Calculated properties

Calculations on tetragonal BaSrCa2As2O (I4mm) with DFT-PBEsol yield an elastic constant C33 of 88.17 GPa, an elastic constant C44 of 28.21 GPa, a Poisson's ratio (Hill average) of 0.222, a longitudinal speed of sound in a polycrystal of 4.755 km/s, a transverse speed of sound in a polycrystal of 2.842 km/s and an elastic Debye temperature of 319.6 K. Calculations on AgCd2GaS4 (Pm) with DFT-r2SCAN yield a volume of 23.8 Å³/atom. When AgCd2GaS4 (Pmn21) is measured, the volume is 23.30 Å³/atom (293 K, diffraction). Calculations on Zr4CoRh5Sn4 (Pm) with DFT-HSE06 (remark: doubtful: the average over energy may be far from the value at the Fermi level itself, and can even change the other way) yield a density of states within about 0.4 eV of the Fermi level of 0.231 states/eV per atom. With BLYP, we obtain for orthorhombic CaPb2Te3 (Immm) (uniaxial strain ∥ [010]: +1%) a mean electron mass of 0.17 m_e. Calculations on L12 VCo3 ((001) biaxial strain, ε = +0.8%) with DFT-r2SCAN yield a density of 8.918 g/cm³, a mean distance to the nearest neighbour of 2.460 Å, a shortest distance from V to its first shell of neighbours of 2.460 Å, a longest distance from V to its first shell of neighbours of 2.478 Å and a strain normal to the (001) plane of -0.718 %. With SevenNet-l3i5 (machine-learned potential), we obtain for cubic Fe8Co4SnGe3 (P-43m) a lowest optical phonon at the zone centre (negative if imaginary) of 63.54 cm⁻¹. Calculations on rhombohedral CaLa2PbO6 (R-3) with DFT-PBEsol yield a lowest optical phonon at the zone centre (negative if imaginary) of 106.9 cm⁻¹, a mean electronic relative permittivity of 4.775, a long-wavelength refractive index (mean over directions) of 2.185 and a birefringence (extraordinary less ordinary index) of -0.044. Calculations on BaEuAg2Cu2Ge4 (C222) (+2% uniaxial strain along [001]) with DFT-PBEsol yield a net moment of 0.68 μB/atom. Calculations on hexagonal CsY2TlS4 (P-6m2) with SG4 yield a lowest optical phonon at the zone centre (negative if imaginary) of 39.72 cm⁻¹, a mean electronic relative permittivity of 6.267, a long-wavelength refractive index (mean over directions) of 2.503 and a birefringence (extraordinary less ordinary index) of -0.057. With DFT-r2SCAN, we obtain for orthorhombic Eu2SnSeTe2 (Immm) a largest spin moment on one atom of 6.542 μB. Calculations on dolomite CaMgC2O6 with MACE-MPA-0 (machine-learned potential) yield a volume of 11.0 Å³/atom. In the lab, CaMgC2O6 (R-3) shows a volume of 10.69 Å³/atom (diffraction). With DFT-r2SCAN, we obtain for Fe5Co2Ni (I4/mmm) (-2% biaxial strain in the (001) plane) a lattice constant a of 5.570 Å, a lattice constant c of 5.820 Å, a density of 8.383 g/cm³, a mean distance to the nearest neighbour of 2.448 Å, a shortest distance from Ni to its first shell of neighbours of 2.448 Å and a longest distance from Ni to its first shell of neighbours of 2.448 Å. With PET-OMat-S (machine-learned potential), we obtain for orthorhombic HfZr2N (Cmc2_1) ((010) biaxial strain, ε = -4.5%) a volume of 17.0 Å³/atom. With PET-OMAD-S (machine-learned potential), we obtain for triclinic TaV3Cu2 (P1) an energy relative to the Amm2 order of 20.54 meV/atom. Calculations on Ru3Co2Al5 (R-3m) with MACE-MPA-0 (machine-learned potential) yield a volume of 12.8 Å³/atom. With DFT-r2SCAN, we obtain for triclinic Sc4CSeS2 (P-1) ((001) biaxial strain, ε = +1.2%) a longest distance from C to its first shell of neighbours of 2.417 Å and a strain normal to the (001) plane of -0.774 %. Calculations on monoclinic C2H8CdI2N4O2 (P2_1/c) with rVV10 yield a computed smallest direct gap of 2.526 eV. Calculations on monoclinic Hf3Nb4N7 (C2/m) with MACE-MPA-0 (machine-learned potential) (remark: without LO-TO splitting) yield a top optical phonon of 588 cm-1. Calculations on tetragonal LaMnGe (P4/nmm) (uniaxial strain ∥ [001]: +1%) with DFT-PBEsol yield a lattice constant a of 4.051 Å, a lattice constant c of 7.488 Å, a density of 7.201 g/cm³, a mean distance to the nearest neighbour of 2.658 Å, a shortest distance from Mn to its first shell of neighbours of 2.467 Å and a longest distance from Mn to its first shell of neighbours of 2.467 Å. When unstrained LaMnGe (P4/nmm) is measured, a = 4.254 Å. With DFT-HSE06, we obtain for In4Al2N5Sb (P3m1) a density of states within about 0.4 eV of the Fermi level of 0.088 states/eV per atom. With DFT-HSE06, we obtain for gamma-TeO2 (P2_12_12_1) (sheared by +4.5% between the [010] and [100] axes) a computed smallest direct gap of 4.555 eV, an energy relative to the unstrained cell of 2.557 meV/atom and a shear stress of 1.102 GPa. In the lab, unstrained TeO2 (alpha-TeO2 (paratellurite), P41212) shows a smallest direct gap of 3.79 eV (powder, diffuse reflectance spectroscopy). Calculations on CaBi2O6 (P-31m) with DFT (LDA) (remark: doubtful: it includes the strain energy of another functional's geometry) yield an energy of formation of -1.67 eV/atom. With DFT-r2SCAN, we obtain for orthorhombic Cu2AuSn (Cmmm) (constrained to the Cu2InSn lattice) a mean distance to the nearest neighbour of 2.890 Å and a mean distance from the Au site to its 12 nearest neighbours of 2.927 Å. Calculations on rhombohedral SrNiPdSi (R3m) with RPA@r²SCAN yield an energy of formation of -0.53 eV/atom. Calculations on rhombohedral Nb6Fe7 (R-3m) (pressurized to 8 GPa) with DFT-HSE06 yield a density of states within about 0.4 eV of the Fermi level of 0.594 states/eV per atom, a spin polarisation near the Fermi level of 21.43 % and a largest spin moment on one atom of 2.876 μB. Calculations on hexagonal Ag2Sn3 (P6_3/mmc) with DFT (LDA) yield a computed band gap of 0.00 eV. With DFT-PBEsol, we obtain for FeAlSn (I4mm) (+2.25% biaxial strain in the (001) plane) a lattice constant a of 3.350 Å, a lattice constant c of 8.292 Å, a density of 7.191 g/cm³, a mean distance to the nearest neighbour of 2.629 Å, a shortest distance from Fe to its first shell of neighbours of 2.661 Å and a longest distance from Fe to its first shell of neighbours of 3.350 Å. Calculations on rhombohedral NiGaPb2O6 (R3) with CHGNet 0.3.0 (machine-learned potential) (remark: without LO-TO splitting) yield a top optical phonon of 486 cm-1. Calculations on μ-Mo6Co7 (uniaxial strain ∥ [0001]: +1.6%) with DFT-PBEsol yield a net moment of 0.14 μB/atom. With r²SCAN+D3(BJ), we obtain for monoclinic C8H4Cl2N2 (C2/c) (pressurized to 2 GPa) a hole mass (harmonic mean over directions) of 1.490 m_e. Calculations on tetragonal W3Si2 (P4/mbm) with WC yield a density of states within about 0.2 eV of the Fermi level of 0.572 states/eV per atom. With DFT-r2SCAN, we obtain for orthorhombic SmAuGe (Cmc2_1) a density of states within about 0.4 eV of the Fermi level of 1.012 states/eV per atom and a largest spin moment on one atom of 5.240 μB.